When Pb3STe2 (P-3m1) is calculated with PET-OMat-S (machine-learned potential), the bulk modulus is 40 GPa.
We ran DFT-r2SCAN on tetragonal Sr$_{2}$AlNbO$_{6}$ (strontium aluminum niobate) (P4/mmm) (uniaxially strained by -1% along [001]) and found that its calculated band gap is 0.8 eV.
We ran DFT (LDA) on rhombohedral BaVCl$_{6}$ (R-3) (++− spin pattern) and found that its largest spin moment on one atom is 0.981 μB and its energy relative to the parallel start is 45.17 meV per V atom.
We ran DFT-HSE06 on W2Pd3Pt3 (C222) (remark: without LO-TO splitting) and found that its highest zone-center phonon frequency is 236 cm-1.
We ran r2SCAN+D3(BJ) on triclinic C$_{6}$H$_{22}$F$_{4}$N$_{2}$Sn (P-1) and found that its density is 1.778 g/cm³, its mean distance to the nearest neighbour is 1.171 Å, its lattice constant a is 6.245 Å, its lattice constant c is 8.591 Å and its mean distance from the F site to its first shell of neighbours is 1.630 Å.
We ran PBEsol+DMFT on MnFe4PdCo2 (Pmmm) and found that its largest lasting moment of a d shell in the paramagnet is 2.568 μB and its largest instantaneous moment of a d shell is 3.063 μB.
We ran DFT-r2SCAN on orthorhombic W$_{2}$Ru$_{5}$Al (Amm2) (with the lattice vectors of W$_{2}$Ru$_{5}$Co) and found that its density of states within about 0.2 eV of the Fermi level is 0.777 states/eV per atom, its shear modulus (Hill average) is 107.3 GPa, its Young's modulus (Hill average) is 292.0 GPa, its Poisson's ratio (Hill average) is 0.361, its longitudinal speed of sound in a polycrystal is 5.998 km/s and its transverse speed of sound in a polycrystal is 2.798 km/s.
We ran PET-OMat-S (machine-learned potential) on orthorhombic Ti$_{4}$Ru$_{2}$CoCu (Amm2) and found that its shear modulus (Hill average) is 67.88 GPa, its Young's modulus (Hill average) is 179.4 GPa, its Poisson's ratio (Hill average) is 0.322, its longitudinal speed of sound in a polycrystal is 5.864 km/s, its transverse speed of sound in a polycrystal is 3.007 km/s and its elastic Debye temperature is 413.4 K.
We ran BEEF-vdW on monoclinic NbHgI$_{4}$ (C2/m) and found that its calculated band gap is 0.0 eV.
When monoclinic ZrVSi$_{2}$O$_{7}$ (C2) (magnetic moments reversed on every other (110) plane) is calculated with DFT-r2SCAN, the largest spin moment on one atom is 2.625 μB and the energy relative to the ferromagnetic start is -0.46 meV per V atom.
When tetragonal Zr$_{3}$Pd$_{5}$ (P4/mmm) (uniaxially strained by +1.5% along [110]) is calculated with r2SCAN-L, the calculated band gap is 0.0 eV.
When hexagonal ZrMoSi (P-62m) is calculated with DFT-PBEsol (remark: without LO-TO splitting), the highest zone-center phonon frequency is 407 cm-1.
When triclinic C$_{16}$H$_{8}$N$_{2}$ (P-1) (at a pressure of 2 GPa) is calculated with SCC-DFTB+LJ (tight binding), the calculated band gap is 2.0 eV.
When Cu2CdSiS4 (Pmn21) is measured, a = 7.6, b = 6.48, c = 6.25 Å (diffraction, on the paper's own axes). When Cu2CdSiS4 (wurtz-stannite, Pmn21) at ambient pressure is measured, the density is 4.258 g/cm³ (300 K, X-ray). We ran DFT-HSE06 on Cu2CdSiS4 (Pmn21) (at 2.5 GPa) and found that its lattice constant a is 7.571 Å, its lattice constant b is 6.416 Å, its lattice constant c is 6.209 Å, its density is 4.358 g/cm³, its mean distance to the nearest neighbour is 2.215 Å and its shortest distance from Cd to its first shell of neighbours is 2.517 Å.
When Sb4SeTe5 (Imm2) (at 1.5 GPa) is calculated with DFT-PBEsol, the volume is 29 Å³/atom.
When trigonal Te$_{2}$Se (P-3m1) is calculated with DFT (LDA), the mean Fermi velocity is 6.782 10⁵ m/s and the energy relative to the P63mc structure is -14.75 meV/atom.
When monoclinic Sn$_{2}$PtS$_{6}$ (C2/m) ((001)-plane biaxial strain: -1.5%) is calculated with HSE06+D3, the calculated band gap is 2.3 eV.
When tetragonal Na$_{2}$InAlTe$_{4}$ (I-4) is calculated with DFT-r2SCAN, the calculated band gap is 2.2 eV.
We ran DFT-r2SCAN on tetragonal Sr$_{3}$Ge$_{2}$O$_{7}$ (I4/mmm) (uniaxially strained by +3% along [110]) and found that its hole mass (harmonic mean over directions) is 1.467 m_e, its energy relative to the unstrained cell is 8.239 meV/atom and its uniaxial stress, positive in tension is 7.313 GPa.
When rhombohedral Nb$_{3}$Sb$_{2}$ (R-3m) is calculated with MACE-MPA-0 (machine-learned potential), the volume is 21 Å³/atom.
We ran PBEsol+SOC on orthorhombic Ta$_{3}$Cu (Cmmm) (at a pressure of 8 GPa) and found that its density of states within about 0.2 eV of the Fermi level is 0.803 states/eV per atom and its mean Fermi velocity is 4.236 10⁵ m/s.
We ran G0W0+BSE on B8 baria ((11-20)-plane biaxial strain: -1.6%) and found that its median energy of the optical transitions is 7.137 eV.
We ran DFT-r2SCAN on monoclinic Cd$_{2}$LuSbO$_{6}$ (C2/m) (with the lattice vectors of Ca$_{2}$LuSbO$_{6}$) (remark: doubtful) and found that its hole mass (harmonic mean over directions) is 2.036 m_e.
When tetragonal CaIn$_{2}$Sb (P4/mmm) (at a pressure of 4.5 GPa) is calculated with DFT-HSE06, the calculated band gap is 0.0 eV.
We ran DFT-PBEsol on monoclinic Co$_{2}$NiCu (P2$_{1}$/m) (uniaxially strained by +1.5% along [100]) and found that its net magnetic moment is 0.9 μB/atom.
When tetragonal Sr$_{2}$CuFeO$_{3}$Se (P4/nmm) is calculated with SOGGA, the net magnetic moment is 0.5 μB/atom.
When SrMoS3 (Pm-3m) (at 4.5 GPa) is calculated with BEEF-vdW, the volume is 21 Å³/atom.
We ran DFT-HSE06 on SnPb5Se5Te (P3m1) and found that its calculated smallest direct gap is 0.688 eV.
When Pb5ZnS2Te4 (Cm) is calculated with TPSSh, the calculated smallest direct gap is 1.533 eV.
We ran MACE-MPA-0 (machine-learned potential) on hexagonal YTi$_{3}$N$_{4}$ (P6$_{3}$/mmc) and found that its shear modulus (Hill average) is 151.3 GPa, its Young's modulus (Hill average) is 374.1 GPa, its elastic constant C11 is 424.4 GPa, its elastic constant C12 is 132.4 GPa, its elastic constant C13 is 140.3 GPa and its elastic constant C33 is 451.8 GPa.
We ran GW (G0W0 from r2SCAN) on triclinic HgGaCl$_{4}$ (P-1) and found that its calculated smallest direct gap is 5.371 eV.
When trigonal V$_{2}$Nb$_{2}$CN (P3m1) is calculated with DFT-PBEsol, the volume is 12 Å³/atom.